Simulation summary

At the BEEF-vdW level, Pd2La2GeAs in P-6m2, No. 187 (under 2 GPa) shows a calculated band gap of 0.00 eV.
At the HISS level, AlMgBa4 in P4/mmm, No. 123 (in the unit cell of Ba4MgIn) shows a calculated band gap of 0.00 eV.
At the DFT-HSE06 level, BeLiN in P21/c, No. 14 shows a calculated band gap of 3.92 eV.
According to HISS, RbK4AuAs2 in R-3m (on the lattice of RbK4AuSb2) has a calculated band gap of 1.02 eV.
At the HSEsol level, 2H-TaS2 shows a calculated band gap of 0.00 eV.
At the OFR2 level, Pb5SnPt6 in R32, No. 155 (biaxially strained by -1.5% in the (0001) plane) shows a calculated band gap of 0.00 eV.
According to HISS+SOC, W4SiC2P in P-6m2, No. 187 (in the unit cell of Nb4SiC2P) has a calculated band gap of 0.00 eV.
At the LAK level, TiZr2N in Immm, No. 71 shows a calculated band gap of 0.00 eV.
At the mBEEF level, Mg2Sc2Au2AgZn in P-4m2 shows a calculated band gap of 0.00 eV.
At the DFT (LDA) level, SnLiAs in R-3m, No. 166 (under biaxial strain of -3% in the (10-10) plane, other dimensions fixed) shows a calculated band gap of 0.00 eV.
According to DFT-HSE06, K2NaP in Fm-3m, No. 225 has a calculated band gap of 0.80 eV.
According to HISS, In2PdLaSi in Imm2, No. 44 has a calculated band gap of 0.00 eV.
According to DFT-HSE06, Al6GaSb3As4 in C2/m, No. 12 has a calculated band gap of 0.00 eV.
According to DFT-r2SCAN, SnHfO4 in I41/a, No. 88 has a calculated band gap of 3.83 eV.
At the HSE06+D3(BJ) level, AlScSb2S6 in R3m, No. 160 shows a calculated band gap of 1.30 eV.
According to DFT-HSE06, IrLaGeN in P4/nmm, No. 129 has a calculated band gap of 0.00 eV.
At the DFT-HSE06 level, ordered LaSb0.5As0.5 in P4/mmm, No. 123 shows a calculated band gap of 0.00 eV.
At the DFT-HSE06 level, GaFe6Ge in P4/mmm, No. 123 (remark: doubtful: it relaxed to a cell whose proportions differ from the given one's by over 8%) shows a calculated band gap of 0.00 eV.
According to HISS, Au2Al2SeS3 in C2 has a calculated band gap of 2.94 eV.
According to DFT-HSE06, Nb2SrBa3O9 in P-3m1, No. 164 has a calculated band gap of 4.55 eV.
According to LAK, Pb4GeS3Se2 in I4mm, No. 107 has a calculated band gap of 1.04 eV.
According to DFT-HSE06, Lu2SiO5 in I41/amd, No. 141 has a calculated band gap of 5.00 eV. In experiments on Lu2SiO5 (C2/c), the optical gap is 6.6 eV (8 K).
According to DFT-PBEsol, V2Mg2O7 in P-1, No. 2 (uniaxial strain ∥ [100]: -0.8%) has a calculated band gap of 2.76 eV.
At the SG4 level, BaPt in P63/mmc shows a calculated band gap of 0.00 eV.